Simulation summary

We ran PET-MAD-S 1.6+D3(BJ) (machine-learned potential) on SrIn₂S₂Se₂ (#66) (remark: without LO-TO splitting) and found that its highest phonon wavenumber at q = 0 (without LO–TO splitting) is 352 cm⁻¹.
When VZn2Ga (P4/mmm) is calculated with GGA-PBEsol (remark: without LO-TO splitting), the highest phonon wavenumber at q = 0 (without LO–TO splitting) is 278 cm⁻¹.
We ran HSE on RhCuTe₄ (#10) (pressure: 8 GPa) (remark: without LO-TO splitting) and found that its highest phonon wavenumber at q = 0 (without LO–TO splitting) is 246 cm⁻¹.
When BiAuOSe (Cmme) (on the lattice of YAuOSe) is calculated with r²SCAN (remark: without LO-TO splitting), the highest phonon wavenumber at q = 0 (without LO–TO splitting) is 418 cm⁻¹.
We ran r2SCAN+D3(BJ) on ZrTaSeTe3 (P3m1) (-0.5% biaxial strain in the (0001) plane) (remark: without LO-TO splitting) and found that its highest phonon wavenumber at q = 0 (without LO–TO splitting) is 259 cm⁻¹.
We ran GGA-PBEsol on YSeO3F (P21/m) (+0.75% uniaxial strain along [100]) (remark: without LO-TO splitting) and found that its highest phonon wavenumber at q = 0 (without LO–TO splitting) is 838 cm⁻¹.
We ran GGA-PBEsol on beta-Ga₂O₃ (#12) ((010) biaxial strain, ε = -1.5%) (remark: without LO-TO splitting) and found that its highest phonon wavenumber at q = 0 (without LO–TO splitting) is 758 cm⁻¹. Experimentally, Ga2O3 (C2/m) has a highest zone-centre phonon of 767 cm⁻¹ (at room temperature, by Raman scattering, on a single crystal).
When MgCdZnSe₃ (#160) is calculated with GGA-PBEsol (remark: without LO-TO splitting), the highest phonon wavenumber at q = 0 (without LO–TO splitting) is 293 cm⁻¹.
We ran SevenNet-0 (machine-learned potential) on LaNiAs (I41md) (on the lattice of LaPtAs) (remark: without LO-TO splitting) and found that its highest phonon wavenumber at q = 0 (without LO–TO splitting) is 159 cm⁻¹.
When ordered Sc₀.₅Al₀.₅N (#156) is calculated with GGA-PBEsol (remark: without LO-TO splitting), the highest phonon wavenumber at q = 0 (without LO–TO splitting) is 662 cm⁻¹.
We ran r²SCAN on HgGa4P4Se (R3m) (remark: without LO-TO splitting) and found that its highest phonon wavenumber at q = 0 (without LO–TO splitting) is 378 cm⁻¹.
When MgPt6Cu (Fm-3m) is calculated with HSE (remark: without LO-TO splitting), the highest phonon wavenumber at q = 0 (without LO–TO splitting) is 287 cm⁻¹.
We ran GGA-PBEsol on Re2CoSn3 (Cmmm) (remark: without LO-TO splitting) and found that its highest phonon wavenumber at q = 0 (without LO–TO splitting) is 226 cm⁻¹.
We ran r²SCAN on Cd5MgS5Se (P3m1) (remark: without LO-TO splitting) and found that its highest phonon wavenumber at q = 0 (without LO–TO splitting) is 367 cm⁻¹.
We ran SevenNet-l3i5 (machine-learned potential) on CsK₂Na₂H₅ (#12) (remark: without LO-TO splitting) and found that its highest phonon wavenumber at q = 0 (without LO–TO splitting) is 808 cm⁻¹.
When MnPt₂ (#71) is calculated with PET-OMat-S (machine-learned potential) (remark: not the ground state; without LO-TO splitting), the highest phonon wavenumber at q = 0 (without LO–TO splitting) is 205 cm⁻¹.